First-principles data

Crystal; Space group; Case; Theory; Remark; Result; experiment
Sr₂TaNbO₆; Fm-3m; -; hybrid DFT (HSE06); -; density of states within about 0.4 eV of the Fermi level 0.221 states/eV per atom; -
BaPt₂In (10-10) surface; P6₃/mmc; d_slab = 12.0 Å; DFT (PBEsol); -; surface energy 1.29 J/m²; -
Ca₂NbN₃ (0 0 1) surface; C2/c; d_slab = 7.9 Å; hybrid DFT (HSE06); -; electron affinity 1.47 eV; -
YInGeS4; P21; Cl substituting for S (site 1 of 4), 1 in 16; DSH; -; "calculated widest gap near the Fermi level 1.559 eV; calculated gap between filled and empty levels 1.559 eV; net spin moment of the cell 1 μB; largest spin moment on one atom 0.233 μB"; -
In₂SiO; Fdd2; -; SevenNet-l3i5 (machine-learned potential); -; volume 22.8 Å³ per atom; -
Hf₂Al₂Si₂C₅; R3m; neutral Al_Hf defect (6-fold site), cell size N_atoms = 44; DFT (PBEsol); -; density of states within about 0.4 eV of the Fermi level 0.152 states/eV per atom; -
Rb3RhF6; P-1; neutral F vacancy (site 1 of 3), 30-atom cell, from the pure elements; hybrid DFT (HSE06); doubtful: it includes the strain energy of another functional's geometry; formation energy 4.13 eV; -
La₈GeP₃Te₄; R-3m; S_Te defect (site 1 of 2), 1 out of 8; DFT (r2SCAN); -; density of states within about 0.4 eV of the Fermi level 0.359 states/eV per atom; -
GeAs₂Te₄; Cm; -; rev-vdW-DF2; -; volume 28.0 Å³ per atom; -
Ir7Rh3; C2/m; (010) surface, 7.6 Å film; PET-OMat-S (machine-learned potential); -; surface energy 2.77 J/m²; -
Ba₃Pd₂PtMn₃Ga₃; Cm; -; TASK; -; "density of states within about 0.4 eV of the Fermi level 0.381 states/eV per atom; spin polarisation near the Fermi level 18.41 %; largest spin moment on one atom 4.187 μB"; -
CoNi₃; C2/m; -; DFT (r2SCAN); -; "density of states within about 0.4 eV of the Fermi level 1.061 states/eV per atom; spin polarisation near the Fermi level -73.14 %; largest spin moment on one atom 1.881 μB"; CoNi3 (Fm-3m): ordered moment 1.9 μB (for Co, neutron diffraction)
benitoite-type BaSi₄O₉; -; Nb_Si defect (6-fold site), 1 out of 8; DFT (r2SCAN); -; substitution energy 1.14 eV; -
SnGeS₂Se₂; P2₁/m; In_Sn defect, 1 out of 4; hybrid DFT (HSE06); doubtful; "calculated widest gap near the Fermi level 0.409 eV; net spin moment of the cell 1 μB"; -
WMo₃Se₄Te₄; Pmm2; neutral Va_Se defect (next to 3 Mo), pure-element reservoirs, 24-atom supercell; rVV10; -; formation energy 2.90 eV; -
HfPd₂Au (1 1 0) surface; P4/mmm; d_slab = 12.1 Å; BLYP; doubtful: it includes the strain energy of another functional's geometry; surface energy 0.74 J/m²; -
Ni₂SnSb; P-6m2; neutral Va_Sb defect, cell size N_atoms = 32; r²SCAN+rVV10; -; density of states within about 0.4 eV of the Fermi level 0.499 states/eV per atom; -
Nb₄N₅; I4/m; P_N defect (4-fold site), x_P = 20%; hybrid DFT (HSE06); -; density of states within about 0.4 eV of the Fermi level 0.348 states/eV per atom; -
ZrSn₄S₇Se₃; P3m1; I_Se defect (site 1 of 3), 1 out of 9; DFT-LDA; doubtful: it includes the strain energy of another functional's geometry; substitution energy -0.26 eV; -
TiPtCu₄; F-43m; Hf_Ti defect, 1 out of 4; rev-vdW-DF2; doubtful: it includes the strain energy of another functional's geometry; substitution energy -0.77 eV; -
Hf₅TiZr₂O₂; I4/mmm; -; AM05; doubtful: it includes the strain energy of another functional's geometry; energy of mixing from Hf3ZrO and Ti3ZrO in the Pm-3m structure 9.690 meV/atom; -
delafossite CuScO2; R-3m; -; optPBE-vdW; -; volume 13.2 Å³ per atom; volume 12.75 Å³/atom (diffraction)
In4GeS3; I4/mmm; neutral In vacancy (next to 1 Ge and 5 S), 32-atom cell, from the pure elements; r²SCAN+SOC; doubtful: it includes the strain energy of another functional's geometry; formation energy 0.26 eV; -
YSc₄N₅ (1 0 0) surface; I4/m; d_slab = 7.2 Å; DFT (PBEsol); -; electron affinity 2.95 eV; -
U2O4BrCl; -; sheet; optB86b-vdW+U+SOC; -; electron affinity 5.61 eV; -
SrPdZnGa₂; I-4m2; -; DFT (r2SCAN); -; density of states within about 0.4 eV of the Fermi level 0.454 states/eV per atom; -
LiAg3Cl4; I-42m; (100) surface, 8.7 Å film; HISS+SOC; -; ionization potential 8.56 eV; -
Pb3Sn2SSe4; I4/mmm; (100) surface, 4.2 Å film; optPBE-vdW; -; electron affinity 3.60 eV; -
GdH2O2Cl; P21/m; Hf substituting for Gd, 1 in 4; hybrid DFT (HSE06); -; "net spin moment of the cell 20 μB; largest spin moment on one atom 6.947 μB"; -
LaAg₄Al₂; I4/mmm; -; MACE-MPA-0 (machine-learned potential); -; formation energy -0.26 eV per atom; -
Ba3RuCu2O9; P-3m1; neutral Ba vacancy (site 1 of 2), 30-atom cell; DFT (r2SCAN); -; "density of states within about 0.4 eV of the Fermi level 0.519 states/eV per atom; spin polarisation near the Fermi level 26.89 %; net spin moment of the cell 0.875 μB; largest spin moment on one atom 0.316 μB"; -
HgZn5S6; P3m1; neutral Hg-on-Zn antisite (site 4 of 5), 48-atom cell; hybrid DFT (HSE06); -; "calculated widest gap near the Fermi level 2.067 eV; calculated gap between filled and empty levels 2.067 eV"; -